Within PBEsol, Mg$_2$As$_2$O$_7$ (space group P$\bar{1}$, triclinic) is found to have a mean atomic volume of 12 A^3/atom. As measured, Mg2As2O7 (C2/m) has a volume of 11.77 Å³/atom (diffraction).